Computed values

When ZnSe (P63mc) is measured, the band gap is 2.8 eV (wurtzite, 0 K, direct). According to DFT (PBEsol), wurtzite zinc monoselenide has a theoretical energy gap of 1.30 eV.

According to HSE06@PBE, a free-standing 2D crystal of In2TeSe (R3m) (3 layers) has a theoretical energy gap of 0.99 eV.

According to DFT (PBEsol), CdHfO3 (cadmium hafnate) (R3c) has a theoretical energy gap of 2.42 eV.

At the DFT (PBEsol) level, the (100) surface of TiFe3Co2 (Cmmm) (8.0 Å film) (remark: doubtful) shows a theoretical energy gap of 0.00 eV.

According to HSE06 hybrid DFT, a free-standing 2D crystal of GaSe (gallium monoselenide) has a theoretical energy gap of 3.09 eV.

According to HSE06 hybrid DFT, a free-standing 2D crystal of Ge3H (with Cl for the outermost H) has a theoretical energy gap of 0.99 eV.

At the DFT (PBE) level, a free-standing 2D crystal of InGaSeTe shows a theoretical energy gap of 1.50 eV.

At the PBE+D4 level, MgCdTe2 (R3m) shows a theoretical energy gap of 1.18 eV.

When bulk Sb2SeTe2 (alloy, R-3m) is measured, the band gap is 0.38 eV (4.2 K, infrared transmission). At the HSE06@PBE level, a free-standing 2D crystal of Sb2SeTe2 (R3m) (1 layer) shows a theoretical energy gap of 1.18 eV.

In the lab, BaS2 (C2/c) shows a band gap of 2.7 eV (film, 295 K, optical transmission). According to DFT (PBE), the (010) surface of BaS2 (barium disulfide) (C2/c) (9.6 Å film) has a theoretical energy gap of 1.70 eV.

According to AM05, the (110) surface of Zn3SO2 (Cmc21) (15.3 Å film) has a theoretical energy gap of 1.82 eV.

At the HSE06 hybrid DFT level, a free-standing 2D crystal of Sn2Si2S4Te3Se shows a theoretical energy gap of 0.00 eV.